According to rVV10, C4H8N12O6 [P21/c] has a volume of 10 Å³ per atom. In the lab, it shows a volume of 10.07 Å³/atom (293 K, diffraction). According to HSE06 hybrid DFT, CsRb2AsO4 [I-42m, no. 121] has a volume of 22 Å³ per atom. According to DFT-LDA, LaAgO (lanthanum silver oxide) [P4/nmm, no. 129] has a volume of 20 Å³ per atom. At the r2SCAN meta-GGA level, AgNi8In3 intermetallic [R3m, no. 160] (pressure: 2.5 GPa) shows a volume of 13 Å³ per atom. According to HSE06 hybrid DFT, Ba6Bi3N2 (barium bismuth nitride) [I4/mmm, no. 139] (-2% uniaxial strain parallel to [110]) (remark: doubtful: it relaxed to a cell whose proportions differ from the given one's by over 8%) has a volume of 37 Å³ per atom. According to GGA-PBEsol, Hf2Ga3 intermetallic [P-1, no. 2] (remark: doubtful: it relaxed to a cell whose proportions differ from the given one's by over 8%) has a volume of 18 Å³ per atom. Measurements on Hf2Ga3 (Fdd2) find a volume of 17.53 Å³/atom (diffraction). According to r2SCAN meta-GGA, ZrPt4Au4 intermetallic [I4/mmm, no. 139] has a volume of 17 Å³ per atom. According to r2SCAN meta-GGA, Ga2CO [R-3m, no. 166] has a volume of 11 Å³ per atom. At the HSE06 hybrid DFT level, UWN4 (uranium tungsten nitride) [P4/mmm, no. 123] shows a volume of 11 Å³ per atom. At the OFR2 level, Sc6SiTe4S [C2/m, no. 12] shows a volume of 23 Å³ per atom. According to r2SCAN meta-GGA, Pb4SnSe2Te3 [Imm2] has a volume of 32 Å³ per atom. According to TM, antiperovskite Cu4N [Pm-3m, no. 221] has a volume of 11 Å³ per atom. At the r2SCAN meta-GGA level, LaRh2O6 [P-31m] (-1.2% biaxial strain in the (10-10) plane) shows a volume of 13 Å³ per atom. According to GGA-PBEsol, CrNi6Al [P4/mmm] has a volume of 11 Å³ per atom. At the HSE06 hybrid DFT level, LaPdPtGe2 [I-4m2] shows a volume of 19 Å³ per atom. At the rev-vdW-DF2 level, TaMo2S5Te [P3m1, no. 156] shows a volume of 19 Å³ per atom. According to HSE06+D3, C8H7NSe2 [P21, no. 4] has a volume of 12 Å³ per atom. According to PET-OMat-S (machine-learned potential), SrSn3Ti4O12 (strontium tin titanium oxide) [Amm2, no. 38] (-1.5% uniaxial strain parallel to [010]) has a volume of 14 Å³ per atom. According to EAM (force field), Fe3Cu4 intermetallic [R3, no. 146] has a volume of 12 Å³ per atom. At the r2SCAN+rVV10 level, TiVMn2S8 (titanium vanadium manganese sulfide) [P-1, no. 2] (P-1 ordering, 33% unlike pairs) shows a volume of 18 Å³ per atom. At the HSE06 hybrid DFT level, Ag2In2STe3 [C2] (at 3 GPa) shows a volume of 30 Å³ per atom. At the PET-OMat-S (machine-learned potential) level, MnFe4Pd4Ni [P4mm] shows a volume of 13 Å³ per atom. At the TM level, Be5Fe intermetallic [F-43m, no. 216] (-3% uniaxial strain parallel to [001]) shows a volume of 8 Å³ per atom. According to SevenNet-l3i5 (machine-learned potential), Ca4RhIn3 intermetallic [Pmm2, no. 25] has a volume of 28 Å³ per atom.